DFT results

Measurements on Ba2CaWO6 (I4/m) find an optical gap of 3.6 eV (at room temperature, from the onset of optical absorption). HSEsol predicts that double perovskite barium calcium tungsten oxide (Fm-3m) has a theoretical Eg^dir of 4.353 eV.